{"compound": "norbergite-type Al3BO6", "system": "temperature: 300, grain: 20", "method": "r2SCAN", "lattice thermal conductivity along the c axis at 300 K (BTE, r2SCAN) [W/(m·K)]": 14.30}
{"compound": "TaCu3Po4", "space_group": "P-43m, No. 215", "system": "temperature: 300", "method": "r2SCAN", "lattice thermal conductivity along the c axis at 300 K (BTE, r2SCAN) [W/(m·K)]": 3.06}
{"compound": "ordered Hf0.5Zr0.5O2", "space_group": "Cmmm, No. 65", "system": "temperature: 300, grain: 20", "method": "r2SCAN", "lattice thermal conductivity along the c axis at 300 K (BTE, r2SCAN) [W/(m·K)]": 27.73}
{"compound": "zinc bismuth antimonide (Zn2BiSb3)", "space_group": "P41, No. 76", "system": "temperature: 300", "method": "r2SCAN+rVV10", "lattice thermal conductivity along the c axis at 300 K (BTE, r2SCAN) [W/(m·K)]": 3.56}
{"compound": "CsSrAsO3", "space_group": "P213, No. 198", "system": "temperature: 300", "method": "r2SCAN", "lattice thermal conductivity along the c axis at 300 K (BTE, r2SCAN) [W/(m·K)]": 0.65}
{"compound": "chalcopyrite AgInTe2", "system": "temperature: 300", "method": "r2SCAN", "lattice thermal conductivity along the c axis at 300 K (BTE, r2SCAN) [W/(m·K)]": 2.04, "measured": "thermal conductivity = 2.05 W/(m K) (polycrystal, 295 K, laser flash)"}
{"compound": "IrPS", "space_group": "P213, No. 198", "system": "temperature: 300", "method": "r2SCAN", "lattice thermal conductivity along the c axis at 300 K (BTE, r2SCAN) [W/(m·K)]": 50.62}
{"compound": "ZnGa2SiSb4", "space_group": "I-4, No. 82", "system": "temperature: 300", "method": "r2SCAN+rVV10", "lattice thermal conductivity along the c axis at 300 K (BTE, r2SCAN) [W/(m·K)]": 21.80}